Within r²SCAN+D3(BJ), a Ta-for-Cu substitution (Ta<sub>Cu</sub>) (site 1 of 2) in kesterite CZGeS (1 in every 10 substituted) (remark: doubtful: it includes the strain energy of another functional's geometry) is found to have a substitution energy E<sub>sub</sub> of 2.38 eV.
A 2D slab of lithium hexachlorohafnate [R-3] (number of layers: 3) was studied in r²SCAN+D3(BJ), where its electron affinity χ equals 3.78 eV.
A (11-20) surface slab of Cu<sub>2</sub>AuLa (film thickness ~9 Å, plane indexed on the ordered lattice, Pt replacing the outermost Au atoms) was studied in r2SCAN, where its workfunction equals 3.58 eV.
In<sub>2</sub>Zn<sub>2</sub>O<sub>5</sub> (11-20) [R3m] (6.9 Å thick layer) was studied in HSE06, where its electron affinity χ equals 4.22 eV.
Within SevenNet-0 (machine-learned potential), PdFe5Pt [Cm] is found to have a formation energy of -0.16 eV per atom.
A Ge-for-In substitution (Ge<sub>In</sub>) in InRh<sub>4</sub>NbMg<sub>2</sub> [P4/mmm] (1 in every 4 substituted) was studied in r2SCAN, where its substitution energy E<sub>sub</sub> equals 0.18 eV.
Ge substituting for Si (next to 6 Hf, 2 Pd and 1 Si) in Hf3Pd4Si4 [Immm] (5% Ge) was studied in PBEsol, where its mean density of states in a window of roughly ±0.4 eV centred on E<sub>F</sub> equals 0.331 states/eV per atom.
PtNb<sub>2</sub> (101) [I4/mcm] (10.0 Å thick layer) was studied in r²SCAN+D3(BJ)-ATM+SOC, where its mean density of states in a window of roughly ±0.2 eV centred on E<sub>F</sub> equals 0.942 states/eV per atom.
Within r2SCAN, Hf3Ru4Al [Pmmm] is found to have a mean density of states in a window of roughly ±0.4 eV centred on E<sub>F</sub> of 0.330 states/eV per atom, a modulus of rigidity (Hill average) of 104.7 GPa, a Hill-averaged Young's modulus of 269.7 GPa, a Poisson's ratio from the Hill-averaged bulk and shear moduli of 0.288, an aggregate compressional wave velocity V<sub>P</sub> of 5.293 km/s and a polycrystalline transverse sound velocity of 2.888 km/s.
Within r²SCAN+D3(BJ), P substituting for Se (site 3 of 3) in WSe6ICl6 [P-1] (1 in 12) is found to have a substitution energy E<sub>sub</sub> of 0.41 eV.
Within PET-OMat-S (machine-learned potential), Cd substituting for Au in BaAuGe [P213] (1 in 8) is found to have a substitution energy E<sub>sub</sub> of 0.80 eV.
Within HSE06, a neutral Li interstitial in KLi2As [R-3m] (52-atom cell) is found to have a calculated width of the largest electronic gap close to E<sub>F</sub> of 0.978 eV and a calculated energy separation between the highest filled and lowest empty states of 0.000 eV.
Within HSE06, the neutral Bi vacancy (V<sub>Bi</sub>) (site 1 of 2) in FeBi<sub>2</sub>TiO<sub>6</sub> [R3] (30-atom supercell, elemental reference states) (remark: doubtful) is found to have a formation energy of 0.62 eV.
GaTa<sub>4</sub>TeSe<sub>3</sub>S<sub>4</sub> [R3m] was studied in r²SCAN+SOC, where its calculated bandgap equals 0.00 eV.
Within r2SCAN, HfInCuSe<sub>4</sub> [Imma] is found to have a lattice constant a of 7.642 Å, a unit-cell parameter b of 7.759 Å and a c lattice constant of 11.22 Å.
Within PBEsol, EuI2 [Pnma] is found to have a volume per atom of 39.2 A^3/atom. In experiments on EuI2 (Pnma), the volume is 41.82 Å³/atom (293 K, diffraction).
TiWO<sub>4</sub> (110) [Pmc2<sub>1</sub>] (3.6 Å thick layer) was studied in PBEsol, where its ionization potential (IP) equals 4.69 eV.
A Bi-for-Nb substitution (Bi<sub>Nb</sub>) (site 1 of 2) in ordered Ta<sub>0.25</sub>Nb<sub>0.75</sub>N [Imm2] (16.7% Bi substitution) was studied in revTPSS, where its mean density of states in a window of roughly ±0.4 eV centred on E<sub>F</sub> equals 0.191 states/eV per atom.
Within LDA, a neutral C interstitial in Ti4SbN2S [P-6m2] (32-atom cell, from the pure elements) (remark: doubtful: it includes the strain energy of another functional's geometry) is found to have a formation energy of 3.49 eV.
Within r2SCAN, Zr2MoW3O16 [P1] is found to have an average distance from W to its 5 nearest neighbors of 1.890 Å.
An O-for-N substitution (O<sub>N</sub>) (site 2 of 4) in ordered Hf<sub>0.125</sub>Ti<sub>0.875</sub>N [C2/m] (6.25% O substitution) was studied in r2SCAN, where its lattice constant a equals 19.84 Å, its unit-cell parameter b equals 3.032 Å, its c lattice constant equals 5.251 Å, its mean distance between the dopant and its 6 nearest neighbours equals 2.230 Å and its relative change in volume per atom equals 0.189 %.
Within SOGGA, SnAu<sub>2</sub>Sb (11-20) [R-3m] (14.2 Å thick layer) is found to have a workfunction of 4.52 eV.
Zn<sub>5</sub>AuCa<sub>6</sub> [Cmmm] was studied in PBEsol, where its Debye characteristic temperature from elastic data equals 262.1 K.
Within HISS, a neutral Zn vacancy (next to 2 Zn) in Sr3Zn3Al [P-1] (28-atom cell) is found to have a mean density of states in a window of roughly ±0.4 eV centred on E<sub>F</sub> of 0.556 states/eV per atom.
Within PBEsol+U, NiY<sub>2</sub>F<sub>8</sub> [C2/m] is found to have a largest local magnetic moment (spin contribution) of 1.794 μ_B.
Within PET-MAD-S 1.6 (machine-learned potential), a Rb-for-Ba substitution (Rb<sub>Ba</sub>) in ordered LiBa<sub>0.5</sub>Ca<sub>0.5</sub>P [P-3m1] (1 in every 4 substituted) is found to have a substitution energy E<sub>sub</sub> of 2.16 eV.
Within SOGGA, V<sub>2</sub>BiYO<sub>8</sub> (100) [I-4m2] (7.2 Å thick layer) (remark: doubtful: it includes the strain energy of another functional's geometry) is found to have a surface energy of 0.44 J/m².
The (001) surface of InGa2AlSe6 [C2/c] (6.5 Å film) was studied in HSE06, where its calculated bandgap equals 2.41 eV.
In substituting for Mg in Mg2GaSbN4 [Pmn21] (1 in 8) was studied in HSE06, where its calculated width of the largest electronic gap close to E<sub>F</sub> equals 2.165 eV and its calculated energy separation between the highest filled and lowest empty states equals 0.000 eV.
rutile-type ruthenia was studied in r2SCAN, where its lattice constant a equals 4.480 Å, its c lattice constant equals 3.107 Å, its ρ equals 7.088 g/cm^3, its mean nearest-neighbour (NN) spacing equals 1.934 Å and its smallest interatomic separation equals 1.934 Å. When it is measured, a = 4.51, c = 3.11 Å (tetragonal) and the density is 6.97 g/cm³ (tetragonal, relative density).
Within LDA, the neutral Cl vacancy (V<sub>Cl</sub>) (site 3 of 3) in AlY<sub>4</sub>Cl<sub>5</sub> [P-1] (30-atom supercell, elemental reference states) (remark: doubtful: it includes the strain energy of another functional's geometry) is found to have a formation energy of 5.00 eV.
The neutral O vacancy (V<sub>O</sub>) in Ti<sub>8</sub>C<sub>4</sub>NO<sub>3</sub> [R-3m] (cell size N<sub>atoms</sub> = 32) was studied in PBEsol+DMFT, where its largest local d moment surviving at long times in the paramagnet equals 0.097 μ_B and its maximum instantaneous local moment of a d shell equals 1.527 μ_B.